Calculations on Sn$_3$VS$_7$Te (space group P3m1) with optB86b-vdW yield a net magnetic moment μ of 0.1 Bohr magnetons per atom.
Calculations on B2 CoFe (space group Pm-3m) (-2.4% biaxial strain in the (110) plane) with PBEsol yield a net magnetic moment μ of 2.2 Bohr magnetons per atom. Experiment gives unstrained CoFe (Pm-3m) a saturation moment per atom of 2.4 μB (nearly complete atomic order).
Calculations on MnGe$_2$SeTe$_2$ (space group P3m1) with rVV10 (remark: not the ground state) yield a net magnetic moment μ of 0.8 Bohr magnetons per atom.
With HLE17, we obtain for InCrO$_2$ (space group R$\bar{3}$m) (+1% biaxial strain in the (11-20) plane) a net magnetic moment μ of 0.8 Bohr magnetons per atom.
Calculations on Dy$_2$CuAu (space group Fm$\bar{3}$m) with SCAN+rVV10 yield a net magnetic moment μ of 2.4 Bohr magnetons per atom.
Calculations on AuFe2Zn (space group P4/mmm) with r²SCAN yield a net magnetic moment μ of 1.4 Bohr magnetons per atom.
With TM, we obtain for CrMn$_2$Pt (space group P4/mmm) (remark: doubtful) a net magnetic moment μ of 1.0 Bohr magnetons per atom.
With PBEsol, we obtain for L12 FePd$_3$ (space group Pm$\bar{3}$m) (+3% biaxial strain in the (110) plane) a net magnetic moment μ of 1.1 Bohr magnetons per atom. Experimentally, unstrained FePd3 (Cu3Au type, Pm-3m) has a saturation moment per atom of 1 μB (approximate value).
Calculations on RbCrS$_2$ (space group R3m) (-1% biaxial strain in the (10-10) plane) with r²SCAN yield a net magnetic moment μ of 0.8 Bohr magnetons per atom.
Calculations on HfCrC (space group P3m1) with rMS-RPBEl yield a net magnetic moment μ of 0.6 Bohr magnetons per atom.
With PBEsol, we obtain for MnNi$_2$Ga (space group P4/mmm) a net magnetic moment μ of 1.1 Bohr magnetons per atom. Measurements on MnNi2Ga (Fm-3m) find a saturation moment per atom of 1.05 μB.
With rVV10, we obtain for MnSnS$_4$ (space group P2/m) (+3% shear strain between [010] and [001]) a net magnetic moment μ of 0.5 Bohr magnetons per atom.
Calculations on Co2As2O7 (space group C2/m) (at 15 GPa) with PBEsol0 yield a net magnetic moment μ of 0.5 Bohr magnetons per atom.
Calculations on CrIr$_3$ (space group Pm$\bar{3}$m) with optB88-vdW yield a net magnetic moment μ of 0.3 Bohr magnetons per atom.
Calculations on cubic Mn$_2$RuSn (space group F$\bar{4}$3m) (-1.5% biaxial strain in the (111) plane) with HISS yield a net magnetic moment μ of 2.1 Bohr magnetons per atom.
With r²SCAN, we obtain for hexagonal Fe$_3$Sn (+1% uniaxial strain along [1-100], other dimensions held) a net magnetic moment μ of 2.0 Bohr magnetons per atom. Measurements on Fe3Sn (P63/mmc) find a net moment of 1.7 μB/atom (at 2 K, by SQUID magnetometry, on a single crystal).
With WC, we obtain for CsCl-type CoSi (space group Pm$\bar{3}$m) (-0.75% biaxial strain in the (001) plane) a net magnetic moment μ of 0.2 Bohr magnetons per atom.
With r²SCAN, we obtain for Ta$_2$Ti$_3$C$_2$N$_3$ (space group P3m1) (on the lattice of Ta2Mo3C2N3) a net magnetic moment μ of 0.2 Bohr magnetons per atom.
With SOGGA, we obtain for CoNbO$_3$ (space group R$\bar{3}$) a net magnetic moment μ of 0.0 Bohr magnetons per atom.
Calculations on MnFe$_2$Al$_3$ (space group P4/mmm) with PBEsol+SOC yield a net magnetic moment μ of 0.5 Bohr magnetons per atom.
Calculations on Co$_5$Al$_2$ (space group R$\bar{3}$m) with HSE06 yield a net magnetic moment μ of 1.2 Bohr magnetons per atom.
Calculations on Mg$_2$Ti$_3$Ag (space group P4/mmm) with optB88-vdW (remark: doubtful: it relaxed to a cell whose proportions differ from the given one's by over 8%) yield a net magnetic moment μ of 0.2 Bohr magnetons per atom.
Calculations on BaRuPb$_2$O$_6$ (space group R$\bar{3}$) with BLYP yield a net magnetic moment μ of 0.2 Bohr magnetons per atom.
With MGGAC, we obtain for ilmenite-type MnNiO$_3$ (space group R$\bar{3}$) (-2% biaxial strain in the (0001) plane) a net magnetic moment μ of 0.2 Bohr magnetons per atom. As measured, unstrained MnNiO3 (ilmenite, R-3) has a saturation moment per atom of 0.14 μB (approximate, per formula unit).
Calculations on FeAlH6 (space group R-3) with PBEsol yield a net magnetic moment μ of 0.1 Bohr magnetons per atom.
Calculations on NaMoTl$_2$F$_6$ (space group Fm$\bar{3}$m) (-1% biaxial strain in the (111) plane) with PBEsol yield a net magnetic moment μ of 0.3 Bohr magnetons per atom.
With AM05+U, we obtain for BiFeO$_3$ (space group R$\bar{3}$c) a net magnetic moment μ of 1.0 Bohr magnetons per atom. Measurements on BiFeO3 (perovskite) find a saturation moment per atom of 0.01 μB (in a saturating field, 5 K, weak ferromagnetism of canted antiferromagnet, epitaxial film, SQUID magnetometry).
Calculations on TiAg$_5$ (space group P4/mmm) (on the lattice of HfAg5) with r2SCAN+rVV10 yield a net magnetic moment μ of 0.2 Bohr magnetons per atom.
With AM05, we obtain for WFe$_2$Ni (space group P4/mmm) (at 7.5 GPa) a net magnetic moment μ of 0.4 Bohr magnetons per atom.
Calculations on VS$_2$ (space group P6$_3$/mmc) with revTPSS yield a net magnetic moment μ of 0.2 Bohr magnetons per atom.
Calculations on CaRuNiO6 (space group P312) (on the lattice of BaRuNiO6) with PBEsol yield a net magnetic moment μ of 0.2 Bohr magnetons per atom.
With HSEsol, we obtain for Ti$_4$NbCo (space group P4/mmm) a net magnetic moment μ of 0.1 Bohr magnetons per atom.